Computed values

Within DFT-HSE06, Au3Cr [Pm-3m] (-2% biaxial strain in the (001) plane) is found to have a total magnetic moment per atom of 1.2 μ_B/atom. SnFe3 [P6_3/mmc] (+1% uniaxial strain along [1-100]) was studied in DFT-r2SCAN, where its total magnetic moment per atom equals 1.9 μ_B/atom. When unstrained SnFe3 (P63/mmc) is measured, the saturation moment per atom is 1.7 μB (single crystal, 2 K, SQUID magnetometry). Within DFT-HSE06, Ni3Co3Fe [I4mm] is found to have a total magnetic moment per atom of 1.6 μ_B/atom. InFe2Ti2 [P4/mbm] was studied in DFT-PBEsol, where its total magnetic moment per atom equals 0.5 μ_B/atom. Within DFT-r2SCAN, Ga6Ni5Mn [Immm] (+2% biaxial strain in the (001) plane, other dimensions held) (remark: not the ground state; doubtful: it relaxed to a cell whose proportions differ from the given one's by over 8%) is found to have a total magnetic moment per atom of 0.3 μ_B/atom. Fe5PtPd3Ni [P4mm] (-1.5% biaxial strain in the (100) plane) was studied in SOGGA, where its total magnetic moment per atom equals 1.6 μ_B/atom. C12H24MnN6O2S4 [P2_1/c] (at 2 GPa) was studied in Hartree-Fock, where its total magnetic moment per atom equals 0.1 μ_B/atom. CrUBa2O6 [Fm-3m] was studied in DFT-PBEsol, where its total magnetic moment per atom equals 0.4 μ_B/atom.